DFT results

Measurements on MnWO4 (P2/c) find a volume of 11.50 Å³/atom (diffraction). When hübnerite (MnWO4) is calculated with HSE06 hybrid DFT, the mean atomic volume is 11.6 A^3/atom. When Y5ZrAl3Si6 (No. 44) is calculated with r2SCAN meta-GGA, the mean atomic volume is 19.8 A^3/atom.